First-principles data

In₄Sb₃P [P4̄3m, cubic] by DFT-PBEsol → volume 32.1 Å³ per atom
Al₃PdGd [Cmmm, orthorhombic] by PBE+U → volume 20.4 Å³ per atom
ZnCdTe₂ [P4̄m2, tetragonal] by AM05 → volume 32.1 Å³ per atom
MgCdTe2 [R3m] by PET-OMAD-S (machine-learned potential) → volume 33.8 Å³ per atom
Nb₃TaSb₄ [Fdd2, orthorhombic] by MACE-MPA-0+D3(BJ) (machine-learned potential) → volume 20.8 Å³ per atom
Janus SnSSe [P3m1, trigonal], -0.5% (0001) biaxial strain by r²SCAN+D3(BJ) → volume 24.4 Å³ per atom
LaY [P-6m2], +1.2% biaxial strain in the (0001) plane by DFT (LDA) → volume 31.9 Å³ per atom
Föppl-structure dilithium peroxide, uniaxially strained by -0.8% along [112̄0] by PET-OMat-S (machine-learned potential) → volume 8.2 Å³ per atom [measured: unstrained LiO (P63/mmc): volume 8.47 Å³/atom (diffraction)]